1. tetragonal SrPbCu$_4$O$_4$ (I-4m2): r2SCAN (remark: doubtful: the cell and its end members may not have kept one structure) formation energy referenced to the I41/amd phases of SrCu$_2$O$_2$ and PbCu$_2$O$_2$ -9.830 meV atom⁻¹
2. orthorhombic Sc$_9$Hf$_2$Zr (Immm), uniaxial strain ∥ [010]: -0.75%: PBEsol D(E) averaged from about 0.4 eV below to about 0.4 eV above E$_F$ 1.471 states/eV per atom, total energy per atom referenced to zero strain 0.052 meV atom⁻¹, uniaxial stress (+ tensile, − compressive) -0.393 GPa
3. hexagonal PtTe (P6$_3$/mmc): PBEsol (remark: without LO-TO splitting) highest optical phonon frequency at Γ 158 cm⁻¹ [measured: PtTe (R-3m): highest zone-centre phonon 185.1 cm⁻¹ (film, Raman)]
4. cubic PdAuSn (F-43m): PBEsol (remark: without LO-TO splitting) highest optical phonon frequency at Γ 166 cm⁻¹
5. cubic MgTiCuZn (F-43m): PBEsol min. optical phonon freq. at Γ (imag. as negative) 128.5 cm⁻¹, e-ph coupling constant 0.283, mean free path of electrons at 300 K 6.547 nm
6. rhombohedral CaNiSi$_2$ (R3m): r2SCAN ΔE$_f$ -0.55 eV/atom
7. tetragonal K$_2$AuH$_5$ (I4mm): PET-OMat-S (machine-learned potential) V/N 17.9 Å³/atom
8. rhombohedral YCuOS (R-3m): SevenNet-l3i5 (machine-learned potential) c$_{44}$ 45.37 GPa, Voigt-Reuss-Hill Poisson ratio ν$_{VRH}$ 0.327, v$_L$ (polycrystal) 5.798 km s⁻¹, S-wave velocity of the polycrystalline material 2.941 km s⁻¹, θ$_D$ from elastic constants 392.7 K
9. tetragonal CsKGa$_2$Pb$_2$ (P4mm): SevenNet-0 (machine-learned potential) V/N 36.5 Å³/atom
10. rhombohedral Cd$_2$ScIn$_3$O$_8$ (R-3m): WC (remark: doubtful: it includes the strain energy of another functional's geometry) formation energy referenced to the Fd-3m phases of CdIn$_2$O$_4$ and CdSc$_2$O$_4$ 20.15 meV atom⁻¹
11. rhombohedral RbIBrCl (R3m): r²SCAN+D3(BJ)-ATM frequency of the highest optical mode at Γ in the computed cell 232.6 cm⁻¹
12. Nb5Ta2 (R-3m): PET-OMAD-S (machine-learned potential) c$_{44}$ 23.93 GPa, Voigt-Reuss-Hill Poisson ratio ν$_{VRH}$ 0.437, v$_L$ (polycrystal) 4.032 km s⁻¹, S-wave velocity of the polycrystalline material 1.352 km s⁻¹, θ$_D$ from elastic constants 176.2 K
13. ilmenite-type magnesium metagermanate (R-3): AM05 ΔE$_f$ -2.19 eV/atom [measured: MgGeO3 (phase not stated): formation enthalpy -1208.3 kJ/mol (298 K)]
14. rhombohedral LiSnF$_3$ (R3m), in the LiGeF$_3$ lattice: LDA computed smallest direct gap 3.705 eV
15. tetragonal Hf$_3$TiPd$_2$ (P4mm), -1.6% (001) biaxial strain: r2SCAN a-axis lattice constant 3.171 angstrom, cell length c 10.95 angstrom, mass per unit volume 12.00 g/cm3, average distance from each atom to its closest neighbor 2.829 angstrom, shortest Hf nearest-neighbour distance 2.866 angstrom, maximum first-shell bond length around hafnium 3.610 angstrom
16. cubic W$_3$Rh (Pm-3n): SevenNet-0 (machine-learned potential) K$_0$ 342 GPa
17. orthorhombic Pt$_2$SeS (Fmmm): PBEsol computed smallest direct gap 0.234 eV
18. rhombohedral platinum diselenide (PtSe$_2$) (R-3m): HSE06 computed electronic band gap 0.52 eV [measured: PtSe2 (1T, P-3m1): band gap 0.62 eV (film, bilayer, scanning tunneling spectroscopy)]
19. NbRu3RhAl3 (Amm2): BLYP V/N 14.8 Å³/atom
20. trigonal CsLiTeCl$_6$ (P312), pressurized to 8 GPa: PBEsol min. optical phonon freq. at Γ (imag. as negative) -60.58 cm⁻¹, orientationally averaged electronic relative permittivity ε$_r$,∞ 4.211, long-wavelength refractive index n$_∞$ averaged over polarisation directions 2.052, extraordinary minus ordinary refractive index -0.024
21. tetragonal HgZn$_4$S$_5$ (I-4): r2SCAN ΔE$_f$ -0.84 eV/atom
22. monoclinic tin sesquioxide (Sn$_2$O$_3$) (C2/m), +2% biaxial strain in (001), no Poisson relaxation: HSE06+D3(BJ) min. optical phonon freq. at Γ (imag. as negative) 65.57 cm⁻¹
23. NaGaTe2 (P-4m2): HSE06 computed electronic band gap 1.12 eV
24. tetragonal AgGa$_2$PSe$_2$ (I-4m2): LDA (remark: doubtful: the gap is so narrow that the bands may be inverted) average electron effective mass 0.05 m₀
25. orthorhombic HfTaNb (Imma): PBEsol ΔE$_f$ 0.07 eV/atom
26. tetragonal IrPt$_2$Pd (P4/mmm), in the CoPt$_2$Pd lattice: r2SCAN min. optical phonon freq. at Γ (imag. as negative) 92.05 cm⁻¹
27. Sr2ScPO6 (Fm-3m): HISS+SOC computed smallest direct gap 6.590 eV
28. orthorhombic HfNbC (Pmn2$_1$): HSE06 ΔE$_f$ -0.67 eV/atom
29. tetragonal Al$_2$NP (P-4m2): PBEsol ρλ along the c-axis 140.6 10⁻¹⁶ Ω m², Voigt-Reuss-Hill Poisson ratio ν$_{VRH}$ 0.296, Vickers hardness (empirical model) 8.850 GPa, v$_L$ (polycrystal) 8.528 km s⁻¹, S-wave velocity of the polycrystalline material 4.589 km s⁻¹, θ$_D$ from elastic constants 621.8 K
30. orthorhombic bismuth(III) phosphate (BiPO$_4$) (Cmcm): r2SCAN V/N 13.4 Å³/atom [measured: BiPO4 (P21/m): volume 13.44 Å³/atom (diffraction)]
31. rhombohedral Hg$_3$Zn$_2$Te$_5$ (R3m): PET-MAD-S 1.6 (machine-learned potential) ΔE$_f$ -0.35 eV/atom
32. monoclinic Ag$_4$SnSb (C2/m): r2SCAN ΔE$_f$ 0.08 eV/atom